PBE+D3 predicts that cementite (Fe3C) in Pnma has a local spin moment on Fe of 1.81 μB.
revPBE predicts that Ga1 S8 V4 in F-43m has an aggregate shear modulus of 43.0 GPa, an isotropic modulus of elasticity E of 106 GPa, an isotropic Poisson ratio ν of 0.237, a C11 of 114 GPa, a C12 of 44.3 GPa and a C13 of 44.3 GPa.
Experiment gives PtHg2 (P4/mmm) a formation enthalpy of -44.4 kJ/mol, or -0.1534 eV/atom (quoted). RPBE predicts that PtHg2 in P4/mmm has a formation enthalpy of 0.11 eV atom⁻¹.
revPBE gives rock-salt BaS in Fm-3m a C33 of 79.6 GPa, a C44 of 18.9 GPa and a C66 of 18.9 GPa.
DFT (PBEsol) gives marcasite FeTe2 in Pnnm a local spin moment on Fe of 0.00 μB.
In the lab, N2 O6 Sr1 (Pa-3) shows a shear modulus of 13.8 GPa (298 K, Hill average of single-crystal elastic constants), a Young's modulus of 30.9 GPa (293 K, Hill average of single-crystal elastic constants), a Poisson's ratio of 0.347 (293 K, Hill average of single-crystal elastic constants), a C11 of 42.55 GPa (cubic, single crystal, 293 K) and a C12 of 29.21 GPa (cubic, single crystal, 293 K). DFT (PBEsol) gives N2 O6 Sr1 in Pa-3 an aggregate shear modulus of 13.4 GPa, an isotropic modulus of elasticity E of 35.5 GPa, an isotropic Poisson ratio ν of 0.330, a C11 of 46.0 GPa, a C12 of 29.2 GPa and a C13 of 29.2 GPa.
When Tl2Ba2CaCu2O8 (I4/mmm) is measured, a = 3.855, c = 29.318 Å (some Tl/Ca site mixing). AM05 gives Tl-2212 (Tl2Ba2CaCu2O8) an a-axis length of 3.832 angstrom and a unit-cell parameter c of 29.932 angstrom.
DFT (r2SCAN) predicts that Na2MoO4 in Fd-3m has an ε_inf of 2.81.
Experimentally, BaFe12O19 (P63/mmc) has an ordered moment of 4.27 μB (single crystal, for Fe, 4 K, single-crystal neutron diffraction). BLYP predicts that BaFe12O19 in P63/mmc has a local spin moment on Fe of 3.56 μB and a local spin moment on O of 0.43 μB.
PBE+D3 gives chalcocyanite (CuSO4) (remark: in its own antiferromagnetic order) a net magnetization of 0.00 μ_B/atom.
In the lab, Cs1 Cu2 I3 (Cmcm) shows a volume of 35.30 Å³/atom (diffraction). SCAN predicts that Cs1 Cu2 I3 in Cmcm has a cell volume per atom of 35.1 Å3/atom.
As measured, VPt3 (I4/mmm) has a saturation moment per atom of 0.025 μB (4.2 K, high-field magnetization to 150 kOe). revPBE+D3 gives TiAl3-type VPt3 (remark: in its own antiferromagnetic order) a net magnetization of 0.00 μ_B/atom.
Experiment gives CsAu (Pm-3m) a volume of 38.60 Å³/atom (293 K, diffraction). hybrid DFT (HSE06) gives CsCl-type CsAu a cell volume per atom of 42.1 Å3/atom.
When Au2 Ti1 (I4/mmm) is measured, the volume is 16.74 Å³/atom (diffraction). PBE0 predicts that Au2 Ti1 in I4/mmm has a cell volume per atom of 16.9 Å3/atom.
r2SCAN+rVV10 predicts that Cr2GeC MAX phase in P63/mmc has a formation enthalpy of -0.07 eV atom⁻¹.
revPBE gives Cr2SiO4 in Fddd a formation enthalpy of -1.84 eV atom⁻¹.
Measurements on PtS (P42/mmc) find a band gap of 0.64 eV (thermal gap). an optimally tuned hybrid with spin-orbit coupling gives PtS in P42/mmc (on the r2SCAN structure) a calculated smallest direct gap of 1.48 eV.
BEEF-vdW gives kieserite-type FeSO4·H2O an aggregate shear modulus of 23.2 GPa, an isotropic modulus of elasticity E of 59.3 GPa, an isotropic Poisson ratio ν of 0.278, a C11 of 95.5 GPa, a C12 of 48.3 GPa and a C13 of 24.8 GPa.
Measurements on Sb2S3 (Pnma) find an electronic permittivity of 7.2 (in the basal plane, 320 K, infrared reflectance). r2SCAN+D3 gives stibnite Sb2S3 an ε_inf of 11.2.
vdW-DF3-opt2 predicts that As1 Se2 Tl1 in P21/c has a formation enthalpy of -0.23 eV atom⁻¹.
In experiments on TaV2 (Fd-3m), the volume is 15.29 Å³/atom (diffraction). vdW-DF3-opt2 gives C15 TaV2 in Fd-3m a cell volume per atom of 14.8 Å3/atom.
Measurements on AuSn (P63/mmc) find a volume of 22.35 Å³/atom (diffraction). HSEsol gives delta-AuSn in P63/mmc a cell volume per atom of 22.4 Å3/atom.
As measured, NdGaO3 (Pnma) has a Debye temperature of 514.2 K (77 K, from elastic constants, ultrasonic elastic constants). revPBE+D3 predicts that orthorhombic NdGaO3 has a compressional wave velocity vp of 6.09 km s⁻¹, a transverse sound velocity of 3.29 km s⁻¹ and a Debye temperature (ΘD) of 479 K.
When Ag2 K1 S3 Sb1 (P-1) is measured, the volume is 24.70 Å³/atom (293 K, diffraction). BLYP predicts that Ag2 K1 S3 Sb1 in P-1 has a cell volume per atom of 28.5 Å3/atom.